{"formula": "V2TaNbC4", "sg": "Pmmm", "xc": "PET-OMAD-S (machine-learned potential)", "remark": "without LO-TO splitting", "highest zone-center phonon frequency [cm⁻¹]": 749}
{"formula": "yttrium pentaphosphide", "sg": "P21/m", "case": "ε = +1.6% along [010], all other strain components zero", "xc": "HSE06 hybrid DFT", "remark": "without LO-TO splitting", "highest zone-center phonon frequency [cm⁻¹]": 514}
{"formula": "Ru2TiZrN4", "sg": "Pmmm", "xc": "SevenNet-l3i5 (machine-learned potential)", "remark": "without LO-TO splitting", "highest zone-center phonon frequency [cm⁻¹]": 480}
{"formula": "Cd4SeTe3", "sg": "Pm", "case": "-1.5% (001) biaxial strain", "xc": "bond-order (force field)", "remark": "without LO-TO splitting", "highest zone-center phonon frequency [cm⁻¹]": 214}
{"formula": "In2Au", "sg": "Fm-3m", "case": "-0.75% uniaxial strain parallel to [110]", "xc": "DFT (PBEsol)", "remark": "without LO-TO splitting", "highest zone-center phonon frequency [cm⁻¹]": 121}
{"formula": "B2 InRh", "case": "-3% (001) biaxial strain", "xc": "SevenNet-0 (machine-learned potential)", "remark": "without LO-TO splitting", "highest zone-center phonon frequency [cm⁻¹]": 169}
{"formula": "magnesium hexafluorotitanate", "sg": "Fm-3m", "xc": "PET-MAD-S 1.6+D3(BJ) (machine-learned potential)", "remark": "without LO-TO splitting", "highest zone-center phonon frequency [cm⁻¹]": 663}
{"formula": "1T-NbSe2", "sg": "P-3m1", "case": "+3.6% shear strain between [11-20] and [0001]", "xc": "BEEF-vdW", "remark": "without LO-TO splitting", "highest zone-center phonon frequency [cm⁻¹]": 297}
{"formula": "GaAlTeS", "sg": "P3m1", "xc": "PET-OMAD-S+D3(BJ) (machine-learned potential)", "remark": "without LO-TO splitting", "highest zone-center phonon frequency [cm⁻¹]": 405}
{"formula": "Al3Nb5", "sg": "Cmmm", "xc": "DFT (PBEsol)", "remark": "without LO-TO splitting", "highest zone-center phonon frequency [cm⁻¹]": 332}
{"formula": "Rh2MnSb", "sg": "Fm-3m", "case": "keeping the MnCo2Sb lattice", "xc": "r2SCAN meta-GGA", "remark": "without LO-TO splitting", "highest zone-center phonon frequency [cm⁻¹]": 280}
{"formula": "lithium oxide", "sg": "Fm-3m", "case": "ε = +4.5% along [001], all other strain components zero", "xc": "DFT (PBEsol)", "remark": "without LO-TO splitting", "highest zone-center phonon frequency [cm⁻¹]": 532, "experiment": "unstrained Li2O (antifluorite, Fm-3m): highest zone-centre phonon 520 cm⁻¹ (powder, Raman spectroscopy)"}
{"formula": "OsFrF6", "sg": "R-3m", "xc": "DFT (PBEsol)", "remark": "without LO-TO splitting", "highest zone-center phonon frequency [cm⁻¹]": 663}
{"formula": "Si3C", "sg": "C2/m", "case": "-1.5% (001) biaxial strain", "xc": "r2SCAN meta-GGA", "remark": "without LO-TO splitting", "highest zone-center phonon frequency [cm⁻¹]": 704}
{"formula": "GaAlZn2Ag2Te6", "sg": "P1", "xc": "PET-MAD-S 1.6 (machine-learned potential)", "remark": "without LO-TO splitting", "highest zone-center phonon frequency [cm⁻¹]": 311}
{"formula": "InB3P2As2", "sg": "Amm2", "xc": "HSE12s", "remark": "without LO-TO splitting", "highest zone-center phonon frequency [cm⁻¹]": 731}
{"formula": "RhSrF6", "sg": "R-3", "xc": "HSE06 hybrid DFT", "remark": "doubtful: it relaxed to a cell whose proportions differ from the given one's by over 8%; without LO-TO splitting", "highest zone-center phonon frequency [cm⁻¹]": 633}
{"formula": "Nb2CrMn", "sg": "Fm-3m", "case": "-1% uniaxial strain along [001]", "xc": "HSE06 hybrid DFT", "remark": "without LO-TO splitting", "highest zone-center phonon frequency [cm⁻¹]": 287}
{"formula": "TiHf2Se6", "sg": "P-3m1", "case": "keeping the Hf2TiS6 lattice", "xc": "rVV10", "remark": "without LO-TO splitting", "highest zone-center phonon frequency [cm⁻¹]": 295}
{"formula": "ZnRhCuTa", "sg": "I-4m2", "xc": "DFT (PBEsol)", "remark": "without LO-TO splitting", "highest zone-center phonon frequency [cm⁻¹]": 205}
{"formula": "wurtzite gallium phosphide", "case": "+1.5% (10-10) biaxial strain, out-of-plane dimension fixed", "xc": "DFT (PBEsol)", "remark": "without LO-TO splitting", "highest zone-center phonon frequency [cm⁻¹]": 350, "experiment": "unstrained GaP (zinc blende, F-43m): highest zone-centre phonon 367 cm⁻¹ (Raman spectroscopy)"}
{"formula": "Pb2Zn3Se3Te2", "sg": "R3m", "xc": "MACE-MPA-0+D3(BJ) (machine-learned potential)", "remark": "without LO-TO splitting", "highest zone-center phonon frequency [cm⁻¹]": 194}
{"formula": "W2ZrS5Se", "sg": "Cm", "xc": "r2SCAN+rVV10", "remark": "without LO-TO splitting", "highest zone-center phonon frequency [cm⁻¹]": 429}
{"formula": "Ge3Si11", "sg": "R3m", "case": "ε = +2.4% along [1-100], all other strain components zero", "xc": "r2SCAN meta-GGA", "remark": "without LO-TO splitting", "highest zone-center phonon frequency [cm⁻¹]": 496}
{"formula": "GaTiLu", "sg": "P4/nmm", "xc": "MACE-MPA-0 (machine-learned potential)", "remark": "doubtful: it relaxed to a cell whose proportions differ from the given one's by over 8%; without LO-TO splitting", "highest zone-center phonon frequency [cm⁻¹]": 217}
{"formula": "Au3CuY2Mg2", "sg": "I4mm", "xc": "r2SCAN meta-GGA", "remark": "without LO-TO splitting", "highest zone-center phonon frequency [cm⁻¹]": 239}
{"formula": "Sb2Ga2Al3As7", "sg": "R3m", "xc": "PET-MAD-S 1.6 (machine-learned potential)", "remark": "without LO-TO splitting", "highest zone-center phonon frequency [cm⁻¹]": 365}
{"formula": "PtVO4", "sg": "I41md", "xc": "HSE06 hybrid DFT", "remark": "not the ground state; without LO-TO splitting", "highest zone-center phonon frequency [cm⁻¹]": 816}
{"formula": "Mg6S5Se", "sg": "P-3m1", "xc": "HSE06 hybrid DFT", "remark": "without LO-TO splitting", "highest zone-center phonon frequency [cm⁻¹]": 395}
{"formula": "InSc2YN4", "sg": "Cmmm", "case": "+1% (001) biaxial strain, out-of-plane dimension fixed", "xc": "PET-OMAD-S (machine-learned potential)", "remark": "without LO-TO splitting", "highest zone-center phonon frequency [cm⁻¹]": 607}
{"formula": "AlAgTi", "sg": "P63/mmc", "xc": "MACE-MPA-0 (machine-learned potential)", "remark": "without LO-TO splitting", "highest zone-center phonon frequency [cm⁻¹]": 301}
{"formula": "Zn2Ag4CaSr5", "sg": "C2/m", "case": "pressure: 2 GPa", "xc": "DFT (PBEsol)", "remark": "without LO-TO splitting", "highest zone-center phonon frequency [cm⁻¹]": 174}